* trirutile MgSb2O6: DD-r2SCANH with spin-orbit coupling calculated energy gap 4.5 eV; vs lab value: optical gap = 4.3 eV (powder, optical)